First-principles data

Calculations on rocksalt lead(II) sulfide with GGA-PBE yield an atomic volume of 27.0 A^3/atom. When it is measured, the volume is 25.98 Å³/atom (200 K, diffraction).

With GGA-PBE, we obtain for Li4I3Cl (Pm-3m) an atomic volume of 25.1 A^3/atom.

Calculations on vacancy-ordered double perovskite cesium zirconium chloride with GGA-PBEsol yield an atomic volume of 30.6 A^3/atom. In experiments on it, the volume is 31.50 Å³/atom (diffraction).

With PET-OMAD-S (machine-learned potential), we obtain for alpha-CsCl (Pm-3m) an atomic volume of 33.5 A^3/atom. When it is measured, the volume is 35.04 Å³/atom (diffraction).

With GGA-PBEsol, we obtain for Al₃AsSb₂ (I4̄m2, no. 119) an atomic volume of 26.9 A^3/atom.

With MACE-MPA-0 (machine-learned potential), we obtain for TaRuNiAl (P4mm) (remark: doubtful: it relaxed to a cell whose proportions differ from the given one's by over 8%) an atomic volume of 14.1 A^3/atom.

With SCC-DFTB (tight binding), we obtain for body-centered cubic silver an atomic volume of 19.3 A^3/atom. In the lab, Ag (Fm-3m) shows a volume of 17.06 Å³/atom (diffraction).

Calculations on MgAu₂ (Fd3̄m, no. 227) with GGA-PBEsol yield an atomic volume of 18.9 A^3/atom.